First-principles data

formula & symmetry & case & theory & remark & result & observed \\
\hline
CdMgGe₂As₄ & I-4, no. 82 & - & DFT-HSE06 & without LO-TO splitting & maximum zone-center phonon frequency (no LO-TO splitting) 294 cm-1 & - \\
Y₂Br₄ICl & Cm, no. 8 & - & HSE06+D3 & - & computed direct band gap 4.731 eV & - \\
rock-salt InAs & - & - & PET-OMAD-S (machine-learned potential) & - & V/N 22.6 A^3/atom & InAs (F-43m): volume 27.79 Å³/atom (diffraction) \\
Cs₂SeF₂Cl₄ & I4/mmm, no. 139 & +0.75% uniaxial strain along [110] & PET-MAD-S 1.6 (machine-learned potential) & without LO-TO splitting & maximum zone-center phonon frequency (no LO-TO splitting) 434 cm-1 & - \\
Be4IrIn & F-43m & - & PET-OMAD-S (machine-learned potential) & - & formation energy -0.22 eV/atom & - \\
CuAuGaBO4 & I-4 & - & MACE-MPA-0 (machine-learned potential) & - & formation energy -1.28 eV/atom & - \\
SnRhAgS₄ & Imma, no. 74 & - & PET-OMAD-S (machine-learned potential) & without LO-TO splitting & maximum zone-center phonon frequency (no LO-TO splitting) 373 cm-1 & - \\
Nb₂CSb MAX phase & P6₃/mmc, no. 194 & - & SevenNet-l3i5 (machine-learned potential) & - & modulus of rigidity (Hill average) 42.36 GPa; E_Hill 116.6 GPa; c11 207.2 GPa; c12 125.0 GPa; c13 132.6 GPa; c33 214.2 GPa & - \\